DFT results

Calculations on the (001) surface plane of monoclinic SnGeSi (C2/m, #12) (H-terminated 5.3 Å slab) with PBE+D3(BJ) yield an ionization potential of 4.92 eV.
With PBE+D3(BJ), we obtain for In2Ga2SSe3 (P3m1) a lattice constant a of 3.851 Å and a lattice constant c of 16.26 Å.
With LDA, we obtain for the (0001) surface of Y2O3 (R-3c) (7.5 Å film) an ionization potential of 4.57 eV.
With HSE, we obtain for the (100) surface plane of tetragonal ZrGeTe (P4/nmm, #129) (thickness t = 3.9 Å) a calculated band gap of 0.00 eV. Experiment gives bulk ZrGeTe (tetragonal ZrSiS-type (PbFCl-type), P4/nmm) a band gap of 0 eV (metallic, no gap).
With GGA-PBEsol, we obtain for the (11-20) surface plane of trigonal AlBNP (P3m1, #156) (thickness t = 7.9 Å) an ionization potential of 5.22 eV.
With LDA, we obtain for the (001) surface of BaCO3 (Pnma) (4.4 Å film) a mean distance to the nearest neighbour of 1.546 Å, a distance between the film's outermost nuclei of 3.818 Å and a shortest distance between two atoms of 1.284 Å.
Calculations on Si substituting for N in Al2GaBNP3 (Amm2) (1 in 4) with PBEsol+D3 yield a calculated gap between filled and empty levels of 0.000 eV.
Calculations on sodium-site magnesium in tetragonal Na2Ti2Sb2O (I4/mmm, #139) (25% Mg doping) with vdW-DF-C09 yield a density of states within about 0.4 eV of the Fermi level of 0.500 states/eV per atom.
With GGA-PBEsol, we obtain for carbon-site nitrogen in rhombohedral Ti2CO (R-3m, #166) (on 1 of 7 sublattice sites) a density of states within about 0.4 eV of the Fermi level of 0.397 states/eV per atom.
Calculations on the (010) surface plane of cotunnite-type lead fluoride (thickness t = 9.6 Å) with GGA-PBEsol yield an electron affinity of 1.96 eV.
With r²SCAN, we obtain for the (010) surface plane of β-gold monoselenide (thickness t = 5.6 Å) a work function of 4.85 eV.
With GGA-PBE, we obtain for a neutral niobium-on-tantalum antisite defect in hexagonal Ta2NbN3 (P-6m2, #187) (24-atom host supercell) a mean outward shift of the defect site's first shell of neighbours of 0.009 Å and a largest shift of a host atom of 0.010 Å.
With r²SCAN, we obtain for ScAlO3 (Imma) a volume of 9.5 Å³ per atom. Experiment gives ScAlO3 (Pnma) a volume of 9.30 Å³/atom (diffraction).
With PBE+D3(BJ), we obtain for Bi substituting for Te (site 2 of 2) in In4Te2SeS (P3m1) (under -3% of biaxial strain in the (0001) plane, 25% Bi) a calculated gap between filled and empty levels of 0.000 eV.
With LDA, we obtain for the (11-20) surface plane of hexagonal Mo3CrN4 (P-6m2, #187) (thickness t = 7.0 Å) (remark: doubtful: it includes the strain energy of another functional's geometry) a surface energy of 2.90 J/m².
Calculations on a neutral gallium-on-aluminum antisite defect (site 2 of 2) in monoclinic ordered In0.4Ga0.2Al0.4As (Cm, #8) (30-atom host supercell) with PBE0@PBE yield a calculated widest gap near the Fermi level of 1.523 eV and a calculated gap between filled and empty levels of 1.523 eV.
Calculations on aluminum-site germanium in rhombohedral yttrium orthoaluminate (R32, #155) (on 1 of 8 sublattice sites) with GGA-PBE yield a net spin moment of the cell of 1 μB and a largest spin moment on one atom of 0.488 μB.
Calculations on the (110) surface plane of orthorhombic Ca3SnH2 (Cmcm, #63) (thickness t = 6.9 Å) with GGA-PBEsol yield a surface energy of 0.85 J/m².
Calculations on selenium-site chlorine (next to 3 Hf) in trigonal HfSnSe4 (P-3m1, #164) (on 1 of 16 sublattice sites) with LDA (remark: doubtful: it includes the strain energy of another functional's geometry) yield a substitution energy of -0.82 eV.
Calculations on a neutral indium-on-arsenic antisite defect (next to 1 Al and 3 In) in trigonal InGaAlAs3 (P3m1, #156) (24-atom host supercell) with GGA-PBE yield a mean outward shift of the defect site's first shell of neighbours of 0.131 Å and a largest shift of a host atom of 0.314 Å.
With r²SCAN, we obtain for a neutral aluminum monovacancy (next to 1 As and 3 Bi) in rhombohedral GaAl3As3Bi (R3m, #160) (relative to the pure elements, supercell of 32 atoms) a defect formation energy of 1.12 eV.
With GGA-PBE, we obtain for ScAu2 (I4/mmm) a volume of 18.8 Å³ per atom.
With GGA-PBEsol, we obtain for a neutral oxygen monovacancy (2-fold site) in orthorhombic BaPbZr2O6 (Pmm2, #25) (relative to the pure elements, supercell of 30 atoms) a defect formation energy of 5.11 eV.
With HSE06@PBE, we obtain for a neutral gallium-on-boron antisite defect (site 1 of 3) in monoclinic GaAl2B3N6 (Cm, #8) (36-atom host supercell) a calculated widest gap near the Fermi level of 2.615 eV and a calculated gap between filled and empty levels of 2.615 eV.